Calculated properties

DFT-LDA run on HfSSe in P2/m finished: calculated widest band gap in the vicinity of the Fermi level = 0.300 eV, calculated highest occupied to lowest unoccupied eigenvalue gap = 0.300 eV
HSE06@PBE run on GeSi2O6 in C2, neutral Ge vacancy, 36-atom cell finished: calculated widest band gap in the vicinity of the Fermi level = 3.087 eV, calculated highest occupied to lowest unoccupied eigenvalue gap = 2.417 eV, total magnetization of the cell = 4 μB, largest single-site spin moment (m_max) = 0.513 μB
r2SCAN+rVV10 run on Al2CO in #187, neutral carbon vacancy, 32-atom cell (remark: doubtful: the moment doesn't fit the electron count, so bands are partly filled on this k-mesh) finished: calculated widest band gap in the vicinity of the Fermi level = 1.475 eV, calculated highest occupied to lowest unoccupied eigenvalue gap = 0.000 eV
SCAN run on PbSi5C6 in #156, neutral oxygen interstitial defect, 36-atom cell finished: calculated widest band gap in the vicinity of the Fermi level = 0.280 eV, calculated highest occupied to lowest unoccupied eigenvalue gap = 0.280 eV
PBEsol+D3 run on MgZn3O4 in Pm-3m finished: calculated widest band gap in the vicinity of the Fermi level = 1.067 eV, calculated highest occupied to lowest unoccupied eigenvalue gap = 1.067 eV; vs experiment: Mg0.25Zn0.75O (alloy, wurtzite, P63mc): band gap 3.8 eV (film, 300 K, optical absorption)
HSE06@PBE run on AlGa2AsSb2 in #44, neutral antimony on the arsenic site, 30-atom cell finished: calculated widest band gap in the vicinity of the Fermi level = 0.745 eV, calculated highest occupied to lowest unoccupied eigenvalue gap = 0.745 eV
DFT (PBEsol) run on NbPO5 in P4/nmm finished: calculated widest band gap in the vicinity of the Fermi level = 3.271 eV, calculated highest occupied to lowest unoccupied eigenvalue gap = 3.271 eV
HSEsol run on TiZrHf2O8 in #121 finished: calculated widest band gap in the vicinity of the Fermi level = 4.962 eV, calculated highest occupied to lowest unoccupied eigenvalue gap = 4.962 eV
DFT (PBEsol) run on Zn2TeSe in #115, substitutional arsenic impurity at the selenium site, 1 in 8 finished: calculated widest band gap in the vicinity of the Fermi level = 0.893 eV, calculated highest occupied to lowest unoccupied eigenvalue gap = 0.000 eV; vs experiment: undoped ZnSe0.5Te0.5 (alloy, F-43m): band gap 2.3 eV
r2SCAN meta-GGA run on MgCd2ZnSe4 in Amm2, Na substituting for Mg, 1 in 4 finished: calculated widest band gap in the vicinity of the Fermi level = 1.497 eV, calculated highest occupied to lowest unoccupied eigenvalue gap = 0.000 eV
HSE06@PBE run on monoclinic HfO2, neutral hafnium interstitial, 24-atom cell finished: calculated widest band gap in the vicinity of the Fermi level = 3.360 eV, calculated highest occupied to lowest unoccupied eigenvalue gap = 0.837 eV; vs experiment: undoped HfO2 (monoclinic, P21/c): band gap 5.7 eV
PBE0 run on tetragonal ZrO2, neutral zirconium vacancy, 24-atom cell (remark: doubtful) finished: calculated widest band gap in the vicinity of the Fermi level = 2.868 eV; vs experiment: undoped ZrO2 (tetragonal, P42/nmc): band gap 5.8 eV
WC run on VTiHf2O8 in #8, substitutional nitrogen impurity at the oxygen site (next to 1 Hf, 1 Ti and 1 V), 6.25% N finished: calculated widest band gap in the vicinity of the Fermi level = 1.666 eV, calculated highest occupied to lowest unoccupied eigenvalue gap = 0.032 eV
BLYP run on HfGeSi2O8 in C2, neutral O vacancy (3-fold site), 24-atom cell finished: calculated widest band gap in the vicinity of the Fermi level = 2.771 eV, calculated highest occupied to lowest unoccupied eigenvalue gap = 2.771 eV
revPBE+D3(BJ) run on Zn2MgO3 in #119, under -2.4% of biaxial strain in the (001) plane finished: calculated widest band gap in the vicinity of the Fermi level = 1.500 eV, calculated highest occupied to lowest unoccupied eigenvalue gap = 1.500 eV; vs experiment: Zn2MgO3 (alloy, P63mc): band gap 3.99 eV (film, optical transmission)
HSE06@PBE run on CsKH2F4 in I422, neutral K-on-Cs antisite, under -1.5% of biaxial strain in the (001) plane, 32-atom cell finished: calculated widest band gap in the vicinity of the Fermi level = 8.708 eV, calculated highest occupied to lowest unoccupied eigenvalue gap = 8.708 eV